DFT-r2SCAN run on CaMn2F6 (11-20) in P-31m, no. 162 finished: surface energy γ = 0.6 J/m^2
DFT-r2SCAN run on Cs2ZnZrSe4 in Fddd, no. 70 finished: magnetic moment = 0.0 μ_B/atom
r2SCAN+rVV10 run on Na2Au3Bi5 in Cmc21, no. 36 finished: V/N = 26 Å3/atom
r2SCAN+rVV10 run on CrSi8As7S8 in P1, no. 1 finished: crystal density = 3.33 g/cm^3, decomposition energy (negative if stable) = 172 meV per atom, cohesive energy (E_coh) = 3.97 eV atom⁻¹
DFT-r2SCAN run on CuPdAsSe2 in Cmc21, no. 36 finished: V/N = 20 Å3/atom
DFT-HSE06 run on Ca2BiVO6 in Cmc21, no. 36 finished: ε(0) = 12 [observed: static permittivity 11.9 (by microwave resonance, on a polycrystal)]
DFT-r2SCAN run on BaSiO3 in P212121, neutral O vacancy, O-rich finished: E_form = 5.7 eV
r2SCAN+rVV10 run on Sr4As2O in I4/mmm, no. 139 finished: calculated bandgap = 1.5 eV
DFT-r2SCAN run on NaBiO2 (110) in C2/c, no. 15 finished: surface energy γ = 0.4 J/m^2
DFT-r2SCAN run on YCu6Ga6 in Immm, no. 71 finished: shear modulus μ = 71 GPa, Young modulus = 178 GPa
DFT-r2SCAN run on Zr3V3C in Fd-3m finished: V/N = 17 Å3/atom
r2SCAN+rVV10 run on cubic SrTiO3 in Pm-3m, (110) surface (remark: may be polar) finished: surface energy γ = 3.9 J/m^2